Computed values

wurtzite BN ((11-20) in-plane biaxial strain of -1.6%) was studied in DFT-PBEsol, where its cell volume per atom equals 5.7 Å³/atom. Experiment gives unstrained BN (F-43m) a volume of 5.91 Å³/atom (diffraction).

Ru2CoNiSi8 (P2/m) was studied in DFT-PBEsol, where its cell volume per atom equals 13.7 Å³/atom.

Pb4SSeTe2 (#12) (under uniaxial strain of -0.75% in the [100] direction) was studied in DFT (LDA), where its calculated electronic band gap equals 0.31 eV.

InGaAlN3 (Cm) (+2% uniaxial strain along [100]) was studied in DFT-PBE, where its longest Ga–neighbour distance in the first coordination sphere equals 2.037 Å and its average lateral strain equals -0.501 %.

LaYCo4P4 (#12) ((001) in-plane biaxial strain of +1%) was studied in DFT-PBE, where its lattice parameter a equals 10.52 Å, its cell length b equals 3.939 Å, its cell parameter along the c axis equals 7.773 Å, its crystallographic density Dx equals 6.532 g/cm^3, its average nearest-neighbor distance ⟨dNN⟩ equals 2.397 Å and its shortest Co nearest-neighbour distance equals 2.215 Å.

Li2YTe2F (#65) was studied in PET-MAD-S 1.6 (machine-learned potential), where its lowest Γ-point phonon frequency excluding acoustic modes (imaginary reported as negative) equals -110.1 cm^-1.

Si2GeO6 (#21) was studied in DFT-PBE, where its lattice parameter a equals 5.167 Å, its cell length b equals 9.103 Å, its cell parameter along the c axis equals 5.700 Å, its crystallographic density Dx equals 2.785 g/cm^3 and its average nearest-neighbor distance ⟨dNN⟩ equals 1.637 Å.

Rh3PtNi2Al6 (#99) ((001) plane strained biaxially by -2.25%, remaining dimensions unchanged) was studied in DFT-r2SCAN, where its D(E) averaged from about 0.4 eV below to about 0.4 eV above EF equals 0.341 states/eV per atom, its energy difference ΔE with respect to the unstrained lattice equals 17.93 meV/atom and its mean in-plane stress σ∥ (positive = tensile) equals -10.42 GPa.

Within DFT-PBE, YCuAs2 (P4/nmm) is found to have a D(E) averaged from about 0.2 eV below to about 0.2 eV above EF of 0.257 states/eV per atom.

WMo6 (#69) was studied in DFT-PBE, where its D(E) averaged from about 0.2 eV below to about 0.2 eV above EF equals 0.559 states/eV per atom.

Within DFT-PBEsol, Li2TaNbO6 (#148) ((0001) in-plane biaxial strain of +2%) (remark: doubtful) is found to have a hole effective mass (harmonic mean over directions) of 1.814 m_e.

LaSe (#225) (with the lattice vectors of LaTe) was studied in WC, where its D(E) averaged from about 0.2 eV below to about 0.2 eV above EF equals 0.781 states/eV per atom and its mean carrier speed at the Fermi energy equals 5.454 10⁵ m/s.